{"compound": "Pd₂P₂O₇", "space_group": "C2/c", "method": "HSE06", "calculated Eg^dir [eV]": 2.96, "calculated band-gap energy (incl. SOC) [eV]": 2.84}
{"compound": "K₄MgCl₆", "space_group": "R3̄c", "method": "HSE06", "calculated Eg^dir [eV]": 6.52, "calculated band-gap energy (incl. SOC) [eV]": 6.49}
{"compound": "Ca₂MnSbO₆", "space_group": "P2₁/m", "method": "HSE06", "calculated Eg^dir [eV]": 2.49, "calculated band-gap energy (incl. SOC) [eV]": 2.30}
{"compound": "Rb2TmYS4", "space_group": "P2/m", "method": "r2SCAN+rVV10", "remark": "4f levels left out", "calculated Eg^dir [eV]": 2.64}
{"compound": "AlPu₃S₆", "space_group": "Cmc2₁", "method": "HSE06", "calculated Eg^dir [eV]": 2.46}
{"compound": "C₆H₁₆Cl₂N₂O₃", "space_group": "P2₁", "method": "r2SCAN+rVV10", "calculated Eg^dir [eV]": 5.94}
{"compound": "K₃Nb₂AsSe₁₁", "space_group": "Cc", "method": "HSE06", "calculated Eg^dir [eV]": 2.01, "calculated band-gap energy (incl. SOC) [eV]": 1.92}
{"compound": "Tl₂Sr₂NpO₆", "space_group": "C2/m", "method": "HSE06", "calculated Eg^dir [eV]": 3.55}
{"compound": "Na₂Ga₂SiS₆", "space_group": "Fdd2", "method": "HSE06", "calculated Eg^dir [eV]": 4.02, "calculated band-gap energy (incl. SOC) [eV]": 4.02, "measured": "band gap = 3.93 eV (orthorhombic)"}
{"compound": "Cs₄HBr₂Cl", "space_group": "P2/m", "method": "HSE06", "calculated Eg^dir [eV]": 4.47, "calculated band-gap energy (incl. SOC) [eV]": 4.35}
{"compound": "Ag₃AsS₄", "space_group": "P4̄3n", "method": "HSE06", "calculated Eg^dir [eV]": 1.39, "calculated band-gap energy (incl. SOC) [eV]": 1.38}
{"compound": "BaNb₂F₁₂", "space_group": "P1", "method": "HSE06", "calculated Eg^dir [eV]": 6.93, "calculated band-gap energy (incl. SOC) [eV]": 6.91}
{"compound": "KLiHgTe2", "space_group": "I-4m2", "method": "HSE06", "calculated Eg^dir [eV]": 1.34, "calculated band-gap energy (incl. SOC) [eV]": 1.14, "calculated SOC-corrected minimum direct gap [eV]": 1.14}
{"compound": "Rb2Pt(H2O2)(CN)4", "space_group": "C2/c", "method": "r²SCAN", "calculated Eg^dir [eV]": 1.88, "calculated band-gap energy (incl. SOC) [eV]": 1.73}
{"compound": "Pb₂PdBr₆", "space_group": "P2₁/c", "method": "HSE06", "calculated Eg^dir [eV]": 2.52, "calculated band-gap energy (incl. SOC) [eV]": 2.35, "calculated SOC-corrected minimum direct gap [eV]": 2.47}
{"compound": "SrRh₂(SeO₃)₄", "space_group": "P2/m", "method": "GW (G0W0@r2SCAN)", "calculated Eg^dir [eV]": 3.21, "quasiparticle renormalization factor Z at the VBM": 0.74, "quasiparticle weight at the conduction band minimum": 0.76, "calculated band-gap energy (incl. SOC) [eV]": 3.18, "calculated SOC-corrected minimum direct gap [eV]": 3.22}
{"compound": "Zn₄InGaO₇", "space_group": "P6₃/mmc", "method": "HSE06", "calculated Eg^dir [eV]": 2.79, "calculated band-gap energy (incl. SOC) [eV]": 2.77, "measured": "Zn4InGaO7 (amorphous): optical gap = 2.85 eV (298 K, nominal target composition, film Zn content differs, Tauc plot)"}
{"compound": "Li₃AuSe₂", "space_group": "Ibam", "method": "HSE06", "calculated Eg^dir [eV]": 3.04, "calculated band-gap energy (incl. SOC) [eV]": 2.72, "calculated SOC-corrected minimum direct gap [eV]": 2.83}
{"compound": "WS₈Cl₆", "space_group": "P1̄", "method": "HSE06", "calculated Eg^dir [eV]": 1.15, "calculated band-gap energy (incl. SOC) [eV]": 1.06, "calculated SOC-corrected minimum direct gap [eV]": 1.06}
{"compound": "KNaAl₂H₈", "space_group": "R3̄m", "method": "HSE06", "calculated Eg^dir [eV]": 6.36, "calculated band-gap energy (incl. SOC) [eV]": 5.93}
{"compound": "Ba2InAsSe5", "space_group": "Cmc21", "method": "HSE06", "calculated Eg^dir [eV]": 2.06, "calculated band-gap energy (incl. SOC) [eV]": 1.61}
{"compound": "Mn(SCN)₂", "space_group": "C2/m", "method": "HSE06", "calculated Eg^dir [eV]": 3.91}
{"compound": "LiBaAgS2", "space_group": "Cmme", "method": "HSE06", "calculated Eg^dir [eV]": 2.42, "calculated band-gap energy (incl. SOC) [eV]": 2.21}
{"compound": "BaLa₈CoSi₆O₂₆", "space_group": "P1", "method": "HSE06", "calculated Eg^dir [eV]": 5.13}
{"compound": "VO(AsO4)", "space_group": "Pnma", "method": "HSE06", "calculated Eg^dir [eV]": 3.58, "calculated band-gap energy (incl. SOC) [eV]": 3.58}
{"compound": "Ca₅NbN₅", "space_group": "Pbcm", "method": "HSE06", "calculated Eg^dir [eV]": 2.59, "calculated band-gap energy (incl. SOC) [eV]": 2.52}
{"compound": "Fr₂NaCeF₆", "space_group": "Fm3̄m", "method": "HSE06", "calculated Eg^dir [eV]": 4.12}
{"compound": "Cs2RbMgCl5", "space_group": "Immm", "method": "r2SCAN+rVV10", "calculated Eg^dir [eV]": 4.98}
{"compound": "BaSrCa₂S₄", "space_group": "Imma", "method": "HSE06", "calculated Eg^dir [eV]": 3.12, "calculated band-gap energy (incl. SOC) [eV]": 3.09}
{"compound": "LaSF", "space_group": "Pnma", "method": "HSE06", "calculated Eg^dir [eV]": 4.07, "calculated band-gap energy (incl. SOC) [eV]": 4.07, "measured": "LaSF (P4/nmm): band gap = 2.71 eV (powder, diffuse reflectance); LaSF (tetragonal, PbFCl type, P4/nmm): optical gap = 3.0 eV (diffuse reflectance)"}
{"compound": "PtSnTe", "space_group": "P2₁3", "method": "HSE06", "calculated Eg^dir [eV]": 0.53, "calculated band-gap energy (incl. SOC) [eV]": 0.28, "calculated SOC-corrected minimum direct gap [eV]": 0.50}
{"compound": "CsTmMo₂O₈", "space_group": "P3̄m1", "method": "HSE06", "remark": "4f levels left out", "calculated Eg^dir [eV]": 5.56}